Calculated properties

| Compound | Symmetry | Method | Modulus of elasticity in shear [GPa] | Young's modulus [GPa] | expt. |
|---|---|---|---|---|---|
| Hf2OsZn | P4/mmm, tetragonal | r²SCAN | 95 | 240 | - |
| B2 HfCo | Pm-3m | r²SCAN | 85 | 216 | - |
| YPaC2 | I41/amd, tetragonal | r²SCAN | 89 | 224 | - |
| L12 Ti3Al | - | GGA-PBEsol | 72 | 179 | Ti3Al (P63/mmc): shear modulus 59 GPa; Ti3Al (α2, P63/mmc): Young's modulus 145 GPa |